At the r²SCAN+rVV10 level, Sr$_{2}$HfGeO$_{6}$ [P4/mbm, #127] shows a formation energy from the elements of -3.12 eV/atom. According to r²SCAN+D4, LuAgOSe [P4bm, #100] has a magnetization M of 0.00 Bohr magnetons per atom. According to DFT-PBE, PbGeO3 [R-3] has an average volume per atom of 18.0 Å³ per atom. Experiment gives PbGeO3 (P2/c) a volume of 15.95 Å³/atom (diffraction). According to DFT-r2SCAN, the orthorhombic TiNiSi (100) surface (spin-unpolarized) has a surface energy of 2.75 J m-2. According to DFT-r2SCAN, Mn$_{3}$Ga [Pm$\bar{3}$m, #221] has a mass per unit volume of 6.83 g/cm3, a cohesive energy of 3.26 eV/atom and a density of states at the Fermi energy of 0.73 per eV per atom. In experiments on Mn3Ga (tetragonal, I4/mmm), the density is 7184 kg/m³ (300 K, from X-ray cell). According to r²SCAN with spin-orbit coupling, Ag2GeTe3 [Cmc21] has a r²SCAN spin-splitting energy ΔE at the VBM of 182 meV, a Rashba parameter at the VBM (r2SCAN) of 2.79 eV Å, a fraction of the valence-band-edge spin texture along a single axis (r2SCAN) of 99 %, an overall proportion of VBM spin polarization along one axis from r2SCAN of 90 % and a CB-edge spin splitting Δ$_{c}$ from r2SCAN of 59 meV. According to r²SCAN+U, RaCrF$_{4}$ [I4/mcm, #140] (remark: the magnetic order is undecided) has a magnetization M of 0.00 Bohr magnetons per atom. At the DFT-r2SCAN level, LiPt2Cu [P63/mmc] shows an average volume per atom of 13.7 Å³ per atom.